First-principles data

Compound	Symmetry	System	Theory	Remark	Result	experiment
hexagonal NaPuCO5	#194	+2.4% biaxial strain in the (11-20) plane	PET-OMat-S (machine-learned potential)	-	total energy per atom referenced to zero strain 2.929 meV/atom; mean in-plane normal stress in the tension-positive convention 1.376 GPa	-
triclinic C$_{18}$H$_{12}$Br$_{4}$	P-1	at 2 GPa	DSH	doubtful: the k-mesh, or the interpolation on it, may be too coarse	computed band gap E$_{g}$ 2.2 eV	-
monoclinic Ba$_{2}$Ti$_{2}$SnO$_{8}$	C2/m	-	HSE06 hybrid DFT	-	V/N 15 Å^3/atom	-
trigonal LaScGeN$_{2}$O$_{2}$	P3m1	-	MS-PBEl	-	computed minimum direct band gap 1.907 eV	-
triclinic Pt$_{7}$Ni$_{4}$	P-1	-	OFR2	-	net magnetic moment μ 0.5 μ_B/atom	-
monoclinic Fe$_{3}$Ni	P2/m	[100] axis strained uniaxially by +1%	PBEsol+SOC	-	net magnetic moment μ 2.0 μ_B/atom	-
hexagonal RuN$_{3}$O$_{3}$Br	P6$_{3}$mc	-	rVV10	doubtful	directionally averaged hole effective mass (harmonic mean) 2.292 mₑ	-
rhombohedral scandium oxyfluoride	R-3m	-	HSE06 hybrid DFT	-	computed minimum direct band gap 6.317 eV; polycrystalline shear modulus in the Voigt-Reuss-Hill approximation 65.47 GPa; Young's modulus E in the Hill approximation 172.3 GPa; elastic stiffness coefficient c$_{11}$ 271.7 GPa; elastic stiffness coefficient c$_{12}$ 115.6 GPa; elastic stiffness coefficient c$_{13}$ 124.5 GPa	-
rhombohedral LuInO$_{3}$	R3c	-	MACE-MPA-0 (machine-learned potential)	-	V/N 13 Å^3/atom	-
monoclinic TaNb$_{2}$Ni$_{2}$Al$_{7}$	Cm	[010] axis strained uniaxially by -1.5%	HSE06 hybrid DFT	-	mean density of states in a window of roughly ±0.4 eV centred on E$_{F}$ 0.376 states/eV per atom	-
tetragonal Ti$_{4}$CoCu$_{8}$Al$_{3}$	P4/mmm	(001) in-plane biaxial strain of +0.8%	HISS	doubtful: the cells may be in different spin or electronic states, so their differences needn't come from the stated change	mean density of states in a window of roughly ±0.4 eV centred on E$_{F}$ 0.356 states/eV per atom; degree of spin polarisation around E$_{F}$ 8.45 %; maximum local spin moment 2.362 μ_B	-
C15 ScNi$_{2}$	-	at 10 GPa	DFT-LDA	-	V/N 12 Å^3/atom	ScNi2 (Fd-3m) at ambient pressure: volume = 13.72 Å³/atom (diffraction)
tetragonal Sc$_{5}$Sb$_{4}$Te	I4/m	-	WC	-	E$_{form}$ -1.1 eV per atom	-
W2TiSi2C5	P3m1	-	r2SCAN meta-GGA	-	cell length a 3.145 Å; unit cell dimension c 13.94 Å; theoretical density 7.394 g/cc; mean NN distance 1.946 Å	-
orthorhombic CrPSiO	Pmc2$_{1}$	moments alternating up-down-up-down	HSE06 hybrid DFT	-	net magnetic moment μ 0.0 μ_B/atom	-
cubic Hg$_{7}$In	Fm-3m	-	HSE06 hybrid DFT	-	V/N 27 Å^3/atom	-
monoclinic Sc$_{2}$Au$_{2}$Cd$_{3}$	C2/m	-	r2SCAN meta-GGA	-	V/N 21 Å^3/atom	-
trigonal Lu$_{3}$PBi$_{2}$	P-3m1	-	HSE06 hybrid DFT	-	mean density of states in a window of roughly ±0.2 eV centred on E$_{F}$ 0.148 states/eV per atom	-
tetragonal Ag$_{2}$HgSiO$_{4}$	I-4	-	r2SCAN meta-GGA	-	mean density of states in a window of roughly ±0.2 eV centred on E$_{F}$ 0.051 states/eV per atom	-
Sb2SO6	Ccce	-	DFT-LDA	-	directionally averaged hole effective mass (harmonic mean) 1.085 mₑ	-
monoclinic Fe$_{3}$Ir$_{8}$	C2/m	-	r2SCAN meta-GGA	-	mean density of states in a window of roughly ±0.4 eV centred on E$_{F}$ 0.767 states/eV per atom; degree of spin polarisation around E$_{F}$ 0.35 %; maximum local spin moment 3.197 μ_B	-
cubic TiCoPtAl	F-43m	-	SCAN	-	R(589 nm) 48.54 %; refractive index at 589 nm 4.847; extinction coefficient at 589 nm 1.868; refractive index at 193 nm 2.256; extinction coefficient at 193 nm 2.568	-
NaUO4	R-3m	-	HSE06 hybrid DFT	-	V/N 13 Å^3/atom	volume = 13.28 Å³/atom (diffraction)
Heusler TiCo$_{2}$Al	-	[001] axis strained uniaxially by +1%	GGA-PBEsol	-	V/N 12 Å^3/atom	-